TiMo2S6 (space group P-31m) / r²SCAN+rVV10 / crystal density 4.393 g cm⁻³ / avg. NN distance r$_{NN}$ 2.407 Å / length of lattice vector a 5.660 Å / lattice parameter c 5.887 Å / mean Mo-site bond distance (CN = 6) 2.422 Å
Co1 Fe1 Ga2 Mo2 Re2 (space group P$\bar{4}$m2) / PET-OMat-S (machine-learned potential) / C$_{44}$ 85.20 GPa / ν (Hill average) 0.369 / v$_{L}$ (polycrystal) 5.064 km/s / transverse elastic wave velocity in the polycrystal 2.305 km/s / Debye temperature from elastic wave velocities 321.0 K
As2 Ga1 In4 P3 (space group Imm2), +2% (001) biaxial strain / r²SCAN / energy relative to the unstrained structure 5.728 meV per atom / half-trace of the in-plane stress tensor (compression negative) 1.778 GPa
Br3 Cl1 Cs2 Ge1 (space group Immm) / rSCAN / median photon energy hν for optical transitions 5.818 eV
Au3 Ca2 Ga2 Pd1 (space group P3m1) / r²SCAN / E$_{f}$ -0.67 eV/atom
Pb7S5Se2 (space group R-3m), at 2 GPa / r²SCAN / length of lattice vector a 4.219 Å / lattice parameter c 72.33 Å / crystal density 7.903 g cm⁻³ / avg. NN distance r$_{NN}$ 2.977 Å / smallest first-neighbour distance of sulfur 2.959 Å / d$_{max}$ from S to its first coordination shell 2.964 Å
BT2 (space group C2/m) / r²SCAN / calculated E$_{gap}$ 2.28 eV [experiment: BaTi2O5 (C2): optical gap 3.4 eV (roughly, at an unstated temperature, from the optical absorption edge, on a single crystal)]
Cr1 Hf2 Si2 (space group C2/m), collinear AFM, moments changing sign from one (010) plane to the next / PBEsol / DOS within ~0.4 eV of E$_{F}$ 0.656 states/eV per atom / maximum site-projected spin moment 0.831 Bohr magnetons / E − E(FM start) -3.13 meV per Cr atom
La2O3 (space group Pnma), +1% biaxial strain in the (100) plane, other dimensions held / PBEsol / directional harmonic mean hole mass ⟨1/m$_{h}$*⟩⁻¹ 2.421 m_e / energy relative to the unstrained structure 1.882 meV per atom / half-trace of the in-plane stress tensor (compression negative) 2.091 GPa
F12 Fe1 Mn3 Pb2 (space group C2) / LDA+U / net magnetization 1.06 μB/atom
Ba1 Ga2 O6 Sn1 (space group P4/mmm) / r²SCAN / E$_{f}$ -1.80 eV/atom
Br4 Cu2 K1 Rb5 (space group C2/m) / r²SCAN+SOC (remark: doubtful) / directional harmonic mean hole mass ⟨1/m$_{h}$*⟩⁻¹ 2.377 m_e